First-principles data

compound	symmetry	system	method	remark	result	lab value
Cd₂Fe₃Si	R-3m, rhombohedral	+1.6% biaxial strain in the (0001) plane	GGA-PBEsol	doubtful	energy relative to the unstrained cell 5.533 meV/atom	-
ordered CuIn₀.₅Al₀.₅Se₀.₅S₁.₅	P1, triclinic	-	GGA-PBEsol	-	transverse speed of sound in a polycrystal 2.526 km/s; elastic Debye temperature 310.3 K	-
YAl₃C₃	P6₃/mmc, hexagonal	on the lattice of ScAl3C3	PBEsol+SOC	-	density of states within about 0.4 eV of the Fermi level 0.059 states/eV per atom	-
alpha-Ga₂O₃	-	-1.2% biaxial strain in the (10-10) plane	BLYP	-	energy relative to the unstrained cell 2.738 meV/atom; mean in-plane stress, positive in tension -3.663 GPa	-
InGaPBi	P3m1, trigonal	-	RPA@r²SCAN	-	formation energy -0.13 eV/atom	-
LiYCl4	C2/m	-1% uniaxial strain along [010]	PET-OMat-S+D3(BJ) (machine-learned potential)	without LO-TO splitting	highest zone-center phonon 311 cm-1	-
VFeSb	P6₃/mmc, hexagonal	-	HSE06	doubtful	spin polarisation near the Fermi level 13.08 %; largest spin moment on one atom 2.566 μB	-
RbKMgGeO₄	I-4, tetragonal	-	GGA-PBEsol	-	transverse speed of sound in a polycrystal 2.363 km/s; elastic Debye temperature 312.6 K	-
ZrTiAg	I4mm, tetragonal	+2% uniaxial strain along [100]	PET-OMat-S (machine-learned potential)	-	lowest optical phonon at the zone centre (negative if imaginary) 115.9 cm⁻¹	-
Ta₃Sn	Pm-3n, cubic	-0.5% uniaxial strain along [111]	GGA-PBEsol	-	density of states within about 0.2 eV of the Fermi level 1.193 states/eV per atom	-
ordered Mg₀.₅Zn₀.₅O	R3m, rhombohedral	at 4 GPa	LDA	-	volume 11.3 Å³/atom	-
KHg₂GaTe₄	I-42m, tetragonal	-	r²SCAN	-	volume 35.5 Å³/atom	-
h-BN	P6₃/mmc, hexagonal	+1.2% biaxial strain in the (0001) plane	r²SCAN+rVV10	-	calculated smallest direct gap 5.079 eV	BN (hexagonal (h-BN), P63/mmc): smallest direct gap = 6.45 eV (film, doped, 300 K, photocurrent excitation spectroscopy)
TiSn₂Se₆	C2/m, monoclinic	-	r²SCAN+rVV10	-	lowest optical phonon at the zone centre (negative if imaginary) -109.7 cm⁻¹	-
La2Rh4ZnGe3	P-4m2	-	HSEsol	-	density of states within about 0.2 eV of the Fermi level 0.540 states/eV per atom	-
ordered In₀.₂₅Ga₀.₅Al₀.₂₅Sb₀.₅As₀.₅	Cm, monoclinic	-1% uniaxial strain along [001]	GGA-PBEsol	-	calculated smallest direct gap 0.169 eV	-
B2 NiAl	Pm-3m, cubic	+2% uniaxial strain along [110]	LDA	-	volume 11.5 Å³/atom	unstrained NiAl (Pm-3m): volume = 11.96 Å³/atom (diffraction)
TiZrTaS₆	P3m1, trigonal	-	rVV10	-	calculated band gap 0.00 eV	-
SnSi₂Ge₃	Imm2, orthorhombic	-	HSE06	-	electron effective mass 0.26 m_e	-
Sn₃SeS₅	R3, rhombohedral	-2.25% uniaxial strain along [11-20], other dimensions held	DSH	-	calculated smallest direct gap 2.463 eV	-
Li₂SOH₂	Pmn2₁, orthorhombic	-	GGA-PBEsol	-	transverse speed of sound in a polycrystal 2.663 km/s; elastic Debye temperature 403.4 K	-
PtAg₃	Pm-3m, cubic	at 2 GPa	r²SCAN	-	lattice constant a 4.033 Å; density 13.13 g/cm³; mean distance to the nearest neighbour 2.852 Å; shortest distance from Pt to its first shell of neighbours 2.852 Å; longest distance from Pt to its first shell of neighbours 2.852 Å; change in volume -1.405 %	-
HfTaNbAl₉	Fmm2, orthorhombic	-	GAM	-	density of states within about 0.4 eV of the Fermi level 0.243 states/eV per atom	-
RbIn₄I₅	I4/m, tetragonal	+2.25% biaxial strain in the (001) plane, other dimensions held	PET-OMAD-S (machine-learned potential)	-	energy relative to the unstrained cell 5.357 meV/atom; mean in-plane stress, positive in tension 0.860 GPa	-
ZnZr3N4	I4/mmm	-	GGA-PBEsol	-	volume 11.5 Å³/atom	-
SnCGeSi₅	Pmm2, orthorhombic	+4.5% shear strain between [001] and [010]	GFN1-xTB (tight binding)	-	lowest optical phonon at the zone centre (negative if imaginary) 52.72 cm⁻¹	-
ordered Mg₀.₂₅Zn₀.₇₅Se₀.₅Te₀.₅	P3m1, trigonal	-3.6% biaxial strain in the (0001) plane	r²SCAN	-	energy relative to the unstrained cell 23.28 meV/atom; mean in-plane stress, positive in tension -4.090 GPa	-
Sr₂SiO₄	I4/mmm, tetragonal	-	MACE-MPA-0 (machine-learned potential)	-	elastic constant C44 81.44 GPa; Poisson's ratio (Hill average) 0.236; longitudinal speed of sound in a polycrystal 6.833 km/s; transverse speed of sound in a polycrystal 4.015 km/s; elastic Debye temperature 572.8 K	-
SrMgGa₄	P-6m2, hexagonal	-	AM05	-	formation energy -0.34 eV/atom	-
PNO₂F₆	Cmmm, orthorhombic	-	rVV10	doubtful: two programs disagree under rVV10	volume 11.8 Å³/atom	-
AlB₃P₂As₂	P3m1, trigonal	-	HSEsol	-	density of states within about 0.2 eV of the Fermi level 0.087 states/eV per atom; shear modulus (Hill average) 89.95 GPa; Young's modulus (Hill average) 218.6 GPa; elastic constant C11 242.4 GPa; elastic constant C12 65.12 GPa; elastic constant C13 46.18 GPa	-
FeAl2Si	P63/mmc	-	r²SCAN-L	-	formation energy -0.28 eV/atom	-